Calculated properties

ordered GeS<sub>0.125</sub>Se<sub>0.875</sub> (space group Cm) was studied in rev-vdW-DF2, where its lattice constant a equals 8.788 Å, its lattice constant b equals 7.720 Å, its lattice constant c equals 10.92 Å, its density equals 5.227 g/cm³, its mean distance to the nearest neighbour equals 2.556 Å and its β of the conventional cell equals 90.16 °. Within PBE+U, CuNi<sub>6</sub>O<sub>8</sub> (space group Fm-3m) is found to have a lattice constant a of 8.379 Å. In3GaN4 (space group P3m1) (+0.5% biaxial strain in the (0001) plane) was studied in PBEsol, where its lattice constant a equals 3.465 Å, its lattice constant c equals 11.20 Å, its density equals 6.703 g/cm³, its mean distance to the nearest neighbour equals 2.076 Å, its shortest distance from Ga to its first shell of neighbours equals 1.930 Å and its longest distance from Ga to its first shell of neighbours equals 2.074 Å. VTa<sub>3</sub>O<sub>10</sub> (space group Pm) ((001) in-plane biaxial strain of +1.5%) was studied in r²SCAN, where its lattice constant a equals 3.951 Å, its lattice constant b equals 3.847 Å, its lattice constant c equals 12.57 Å, its density equals 6.550 g/cm³, its mean distance to the nearest neighbour equals 1.843 Å and its shortest distance from O to its first shell of neighbours equals 1.599 Å. When In2O3 (Ia-3) is measured, a = 10.1 Å (cubic, 300 K) and the density is 7.179 g/cm³ (D5_3). bixbyite In<sub>2</sub>O<sub>3</sub> (space group Ia-3) was studied in r²SCAN, where its lattice constant a equals 10.18 Å, its density equals 6.993 g/cm³, its mean distance to the nearest neighbour equals 2.144 Å and its shortest distance from In to another atom equals 2.139 Å. NiCo<sub>3</sub>Si<sub>4</sub> (space group R3) was studied in PBEsol, where its lattice constant a equals 6.211 Å, its lattice constant c equals 7.644 Å, its density equals 6.786 g/cm³ and its mean distance to the nearest neighbour equals 2.304 Å. Within PBE, ZnCdSi (space group P-6m2) (at 4 gigapascals) is found to have a lattice constant a of 4.177 Å, a lattice constant c of 10.83 Å, a density of 6.266 g/cm³, a mean distance to the nearest neighbour of 2.589 Å, a shortest distance from Si to its first shell of neighbours of 2.411 Å and a change in volume of -6.413 %. In the lab, BiMgLi (F-43m) shows a = 6.74 Å (experimental value quoted from Pearson's Handbook). Within LDA, half-Heusler BiMgLi is found to have a lattice constant a of 6.668 Å, a density of 5.381 g/cm³ and a mean distance to the nearest neighbour of 2.888 Å. ordered Si<sub>0.5</sub>Ge<sub>0.5</sub> (space group Pnma) (uniaxial [010] strain of +3%) was studied in PBE, where its lattice constant a equals 6.504 Å, its lattice constant b equals 4.067 Å, its lattice constant c equals 6.792 Å, its density equals 3.724 g/cm³, its mean distance to the nearest neighbour equals 2.420 Å and its shortest distance from Si to its first shell of neighbours equals 2.411 Å. Mn<sub>2</sub>Rb<sub>2</sub>Sb<sub>2</sub>O<sub>7</sub> (space group Imm2) was studied in PBE+U, where its lattice constant a equals 5.950 Å, its lattice constant b equals 9.879 Å and its lattice constant c equals 10.06 Å. Experimentally, TiSrN2 (P4/nmm) at ambient pressure has a = 3.882, c = 7.701 Å (powder, diffraction). Within PBEsol, TiSrN<sub>2</sub> (space group P4/nmm) (at 20 gigapascals) is found to have a lattice constant a of 3.732 Å, a lattice constant c of 7.257 Å, a density of 5.374 g/cm³ and a mean distance to the nearest neighbour of 1.988 Å. Nb2S5 (space group I4/mmm) (at 7.5 GPa) was studied in PBEsol, where its lattice constant a equals 6.543 Å, its lattice constant c equals 7.616 Å, its density equals 3.525 g/cm³, its mean distance to the nearest neighbour equals 2.253 Å and its shortest distance from Nb to another atom equals 2.155 Å. A two-dimensional crystal of Pt<sub>3</sub>SnS<sub>2</sub>Se<sub>6</sub> (uniaxial strain of +0.8% parallel to the shortest primitive vector) was studied in PBE, where its lattice constant a equals 3.758 Å, its lattice constant b equals 12.85 Å, its mean distance to the nearest neighbour equals 2.492 Å, its height between the outermost atoms equals 3.099 Å, its shortest distance from Se to its first shell of neighbours equals 2.525 Å and its longest distance from Se to its first shell of neighbours equals 2.727 Å. Within PBE, AlGa<sub>2</sub>SbAs<sub>2</sub> (space group P3m1) (uniaxial [11-20] strain of -3%) is found to have a lattice constant a of 4.181 Å, a lattice constant c of 10.29 Å, a density of 4.764 g/cm³, a mean distance to the nearest neighbour of 2.508 Å, a shortest distance from Sb to its first shell of neighbours of 2.606 Å and a longest distance from Sb to its first shell of neighbours of 2.679 Å. Zn<sub>3</sub>CdMg<sub>2</sub>O<sub>6</sub> (space group R3) (uniaxial [0001] strain of +1.2%) was studied in PBEsol, where its lattice constant a equals 5.714 Å, its lattice constant c equals 15.90 Å, its density equals 5.022 g/cm³, its mean distance to the nearest neighbour equals 1.985 Å, its shortest distance from Cd to its first shell of neighbours equals 2.159 Å and its longest distance from Cd to its first shell of neighbours equals 2.196 Å. When LaBO3 (Pnma) is measured, a = 5.88, b = 5.13, c = 8.3 Å (diffraction, on the paper's own axes). When LaBO3 (high-temperature monoclinic, P21/m) at ambient pressure is measured, the density is 5.06 g/cm³ (directly measured density). Within PBEsol, lambda-LaBO<sub>3</sub> (at 1.5 gigapascals) is found to have a lattice constant a of 5.754 Å, a lattice constant b of 5.070 Å, a lattice constant c of 8.194 Å, a density of 5.494 g/cm³, a mean distance to the nearest neighbour of 1.583 Å and a shortest distance from B to its first shell of neighbours of 1.372 Å. Within r²SCAN, Ta<sub>3</sub>HfC<sub>4</sub> (space group C2/m) ((100) in-plane biaxial strain of -2%) is found to have a lattice constant a of 10.69 Å, a lattice constant b of 3.121 Å, a lattice constant c of 5.402 Å, a density of 14.38 g/cm³, a mean distance to the nearest neighbour of 2.220 Å and a shortest distance from Ta to its first shell of neighbours of 2.211 Å. Within PBEsol, Pb2SnSSe2 (space group Immm) (+1.5% uniaxial strain along [100]) is found to have a lattice constant a of 4.286 Å, a lattice constant b of 5.999 Å, a lattice constant c of 12.59 Å, a density of 7.418 g/cm³, a mean distance to the nearest neighbour of 2.964 Å and a shortest distance from Se to its first shell of neighbours of 2.976 Å. TlTi5S8 (space group C2/m) (-2.4% biaxial strain in the (001) plane) was studied in r²SCAN, where its lattice constant a equals 17.39 Å, its lattice constant b equals 3.349 Å, its lattice constant c equals 9.064 Å, its density equals 4.545 g/cm³, its mean distance to the nearest neighbour equals 2.467 Å and its shortest distance from S to its first shell of neighbours equals 2.378 Å. Within PBEsol, Ni6TiSi2 (space group P-6) (at 9 GPa) is found to have a lattice constant a of 6.534 Å, a lattice constant c of 2.589 Å, a density of 7.914 g/cm³, a mean distance to the nearest neighbour of 2.330 Å and a mean distance from the Ni site to its first shell of neighbours of 2.452 Å. Measurements on unstrained Pt2Si (hP9, P-62m) find a = 6.43 Å. Measurements on unstrained Pt2Si (β, Fe2P type, P-62m) find a density of 16.271 g/cm³ (X-ray density). Within PBEsol, Pt2Si (space group P-62m) (-3% biaxial strain in the (0001) plane) is found to have a lattice constant a of 6.292 Å, a lattice constant c of 3.720 Å, a density of 16.34 g/cm³, a mean distance to the nearest neighbour of 2.378 Å, a shortest distance from Pt to its first shell of neighbours of 2.326 Å and a longest distance from Pt to its first shell of neighbours of 2.858 Å. Pb<sub>2</sub>CdMgO<sub>4</sub> (space group I4mm) ((001) in-plane biaxial strain of +1.6%) was studied in r²SCAN+rVV10, where its lattice constant a equals 5.852 Å, its lattice constant c equals 24.89 Å, its density equals 7.189 g/cm³, its mean distance to the nearest neighbour equals 2.194 Å, its shortest distance from Pb to its first shell of neighbours equals 2.347 Å and its longest distance from Pb to its first shell of neighbours equals 2.360 Å. In experiments on unstrained Co2B (CuAl2 type (C16), I4/mcm), a = 5.01, c = 4.21 Å. In experiments on unstrained Co2B (I4/mcm), the density is 8.1 g/cm³. Within LDA, Co<sub>2</sub>B (space group I4/mcm) ((001) in-plane biaxial strain of +1%) is found to have a lattice constant a of 4.919 Å, a lattice constant c of 4.068 Å, a density of 8.684 g/cm³, a mean distance to the nearest neighbour of 2.079 Å, a shortest distance from Co to its first shell of neighbours of 2.101 Å and a longest distance from Co to its first shell of neighbours of 2.600 Å. ordered AlAs<sub>0.5</sub>Sb<sub>0.5</sub> (space group R3m) ((0001) in-plane biaxial strain of +0.75%) was studied in PBE, where its lattice constant a equals 4.261 Å, its lattice constant c equals 20.70 Å, its density equals 3.837 g/cm³, its mean distance to the nearest neighbour equals 2.549 Å, its shortest distance from Sb to its first shell of neighbours equals 2.647 Å and its longest distance from Sb to its first shell of neighbours equals 2.691 Å.